Calculated properties

Calculations on ordered Zr0.5Ti0.5B2 [Immm, #71] with PET-OMat-S (machine-learned potential) yield an energy of mixing from TiB2 and ZrB2 in the P6/mmm structure of 45.42 meV/atom.

Calculations on ordered Al0.75Ga0.25P0.5As0.5 [Pm, #6] with DFT (LDA) yield an energy of mixing from Al2PAs and Ga2PAs in the Pmc21 structure of 1.385 meV/atom.

Experimentally, Ga2AlN3 (alloy, P63mc) has a band gap of 4.09 eV (film, photoluminescence peak). With DFT (r2SCAN), we obtain for Ga2AlN3 [P3m1, #156] a calculated widest gap near the Fermi level of 2.996 eV and a calculated gap between filled and empty levels of 2.996 eV.

With PW91, we obtain for C11b NbSi2 a density of states within about 0.4 eV of the Fermi level of 0.347 states/eV per atom.

Calculations on the FeB-type MnB (001) surface (4.1-Å-thick slab) with rev-vdW-DF2 (remark: doubtful) yield a density of states within about 0.2 eV of the Fermi level of 0.436 states/eV per atom, a spin polarisation near the Fermi level of 39.39 % and a largest spin moment on one atom of 2.726 μB.

Measurements on the (100) surface of Ga2O3 (C2/m) find an electron affinity of 4 eV (single crystal, (100) face, photoemission spectroscopy). With DFT-PBE, we obtain for the monoclinic Ga2O3 (100) surface (11.9-Å-thick slab) an electron affinity of 4.91 eV.

With BLYP, we obtain for SrCa3Hg2Sn2 [P-4m2] an energy of formation of -0.70 eV/atom.

With DFT (r2SCAN), we obtain for Zr_Hf[0] (next to 2 S and 4 Se) in a sheet of Hf2ZrS3Se3 (27 atoms per supercell) an electron affinity of 5.08 eV.